crystal, symmetry, case, method, remark, result, experiment
Sr4In2Ga, -, "thin film exposing the (10-11) face, about 14 Å thick (on the ordered crystal's own axes)", optB88-vdW, -, electron work function 2.06 eV, -
RhAgTe4, P2/m, "neutral V_Te center (4-fold site), 24-atom cell, from the pure elements", PBEsol, -, formation energy 1.83 eV, -
Ir2Ni5Ga, Fmmm, "(1 1 0)-oriented surface, 4.2 Å film", HSE06, -, net magnetization 0.79 μB per atom, -
Cd2HgZnS4, P1, "neutral V_Cd center (site 2 of 2), 32-atom cell, from the pure elements", r²SCAN+rVV10, -, formation energy 4.23 eV, -
Mg3Y4Ir, P4/mmm, "Sc_Y center (14-fold site), 1 in 16", HSE06, -, electronic DOS in a window of about ±0.4 eV centered on the Fermi energy 0.606 states/eV per atom, -
Ta2VW3, P4/mmm, "(110) surface, 6.7 Å film", HSE12s, doubtful: it includes the strain energy of another functional's geometry, surface energy γ 3.35 J/m², -
CaAuAl2, Cmcm, "(0 0 1)-oriented surface, 10.5 Å film", r2SCAN, -, electronic DOS in a window of about ±0.2 eV centered on the Fermi energy 0.480 states/eV per atom, -
MnFe3Ni, Fmm2, -, PBEsol+DMFT, -, largest long-lived d-shell local moment in the paramagnetic state 1.828 μB; max. d-shell μ_inst 2.579 μB, -
Ca2FeO3Br, P4/nmm, -, HSE06+D3(BJ), not the ground state, net magnetization 0.71 μB per atom, -
Tl2PdClBr3, Amm2, "neutral Cl-on-Tl antisite, 28-atom cell, from the pure elements", r2SCAN, -, formation energy 2.85 eV, -
La2CoRh3Pt6, C2/m, -, SevenNet-0 (machine-learned potential), not the ground state, incompressibility 162 GPa, -
V5MoFe4, P4/mmm, "(110) surface, 6.2 Å film", r2SCAN, doubtful, electron work function 4.54 eV, -
Ti2Pd2AlSb, I-42d, -, MACE-MPA-0 (machine-learned potential), -, E_f -0.55 eV atom⁻¹, -
HfMoSi, P-62m, -, HSEsol, -, calculated band gap 0.00 eV, -
Pb3SnTe4, R-3m, "Se substituting for Te (next to 3 Pb and 3 Sn), 1 in 16", GW (G₀W₀@r²SCAN), "doubtful: the cells may differ in a second way, such as a distortion that only some of them made, so their differences needn't come from the stated change", calculated maximum gap around the Fermi energy 0.703 eV; calculated energy gap between occupied and unoccupied states 0.703 eV, -
Cu3Si, P6_3/mmc, "(0001)-oriented surface, 8.1 Å film", BEEF-vdW, -, electronic DOS in a window of about ±0.2 eV centered on the Fermi energy 0.268 states/eV per atom, -
MnRu3, Pmmn, "(0 0 1)-oriented surface, 9.2 Å film", r2SCAN, -, calculated band gap 0.00 eV, -
In2GeS5, P1, -, PBEsol, -, volume 27.4 Å3/atom, -
LuCuSrSe3, Cmcm, -, PBEsol, -, GH 21.43 GPa; Hill Young's modulus EH 56.90 GPa; Voigt-Reuss-Hill Poisson ratio ν_VRH 0.327; polycrystalline P-wave velocity 3.498 km s⁻¹; transverse sound velocity vt of the polycrystalline aggregate 1.772 km s⁻¹; ΘD (elastic) 208.5 K, -
Sn2Ge3SiN8, R3m, "neutral V_Sn center (4-fold site), 28-atom cell, from the pure elements", AM05, doubtful: it includes the strain energy of another functional's geometry, formation energy 7.97 eV, -
Hf3SnSe8, P2/m, "neutral O_i center, 24-atom cell", rVV10, -, calculated energy gap between occupied and unoccupied states 0.152 eV, -
chalcopyrite AgAlS2, -, -, r2SCAN, -, volume 21.2 Å3/atom, volume 20.80 Å³/atom (diffraction)
In4Ga3Sb7, R3, "Se substituting for Sb (site 2 of 3), 1 in 14", BEEF-vdW, -, calculated energy gap between occupied and unoccupied states 0.000 eV, -
LaAg2Zn, R-3m, "(11-20) surface, 6.9 Å film", PBEsol, -, electron work function 3.60 eV, -